Simulation summary

* TiReTe4 (titanium rhenium telluride) (P-6m2), at 0.5 GPa: rVV10 volume 27 Å³ per atom
* 3R-MoTe2 (R3m): r²SCAN+rVV10 volume 26 Å³ per atom [measured: MoTe2 (P63/mmc): volume = 24.96 Å³/atom (diffraction)]
* Sc5InN6 (scandium indium nitride) (Cmmm), +0.75% biaxial strain parallel to (100): PET-OMAD-S (machine-learned potential) volume 12 Å³ per atom
* NbWSi4 (niobium tungsten silicide) (Cmmm): r²SCAN volume 14 Å³ per atom
* HfTaB2 (hafnium tantalum boride) (P4/mmm): LDA volume 12 Å³ per atom
* TlAs (thallium arsenide) (Pm-3m): r²SCAN volume 24 Å³ per atom
* GeSi13 (R3m), +2.4% biaxial strain parallel to (0001): PET-OMat-S (machine-learned potential) volume 21 Å³ per atom
* Li2PbMgP2O8 (P-3), ε_[11-20] = -1.6%, uniaxial: GGA-PBE volume 11 Å³ per atom
* CdHgBr4 (cadmium mercury bromide) (P-4m2): LDA volume 30 Å³ per atom
* In2Ga2SbBi3 (Pm), -1.2% biaxial strain in the (001) plane: MACE-MPA-0 (machine-learned potential) volume 29 Å³ per atom
* B2 RhAl: MACE-MPA-0 (machine-learned potential) volume 14 Å³ per atom
* FeTeSe (Pmn2_1), ε_[010] = +0.75%, uniaxial: GGA-PBEsol volume 18 Å³ per atom
* WO3 (tungsten oxide) (P4/nmm): GGA-PBE volume 14 Å³ per atom [measured: volume = 13.83 Å³/atom (diffraction)]
* TiFeO3 (titanium iron oxide) (R3c): PET-OMat-S (machine-learned potential) (remark: not the ground state) volume 11 Å³ per atom [measured: TiFeO3 (R-3): volume = 10.53 Å³/atom (diffraction)]
* W2NCl8 (P-1): rev-vdW-DF2 volume 24 Å³ per atom
* HfTiN (hafnium titanium nitride) (Pmn2_1): GGA-PBE volume 14 Å³ per atom